First-principles data

Rh2LaCa (P4/mmm) / PET-OMat-S (machine-learned potential) / bulk modulus 71 GPa
ScSO (Cmce) / r2SCAN meta-GGA / computed smallest direct gap 1.275 eV
AlIn2YN4 (Pm) / PET-OMAD-S (machine-learned potential) / volume 14.6 Å³/atom
Cu2HgSnSTe2Se (Cm) / r2SCAN meta-GGA / mean distance from the Sn site to its 4 nearest neighbours 2.661 Å
Zn2MgS2Se (I-4m2) / DFT-LDA (remark: without LO-TO splitting) / highest zone-center phonon frequency 378 cm-1
HfCaSe3 (P-1) / DFT (PBEsol) / volume 25.8 Å³/atom
Zn2HgMgSe4 (P-4m2), (001)-plane biaxial strain: -3% / PET-OMat-S (machine-learned potential) (remark: without LO-TO splitting) / highest zone-center phonon frequency 321 cm-1
AlNi (P6/mmm) / DFT (PBEsol) / volume 13.7 Å³/atom; vs experimental value: AlNi (Pm-3m): volume = 11.96 Å³/atom (diffraction)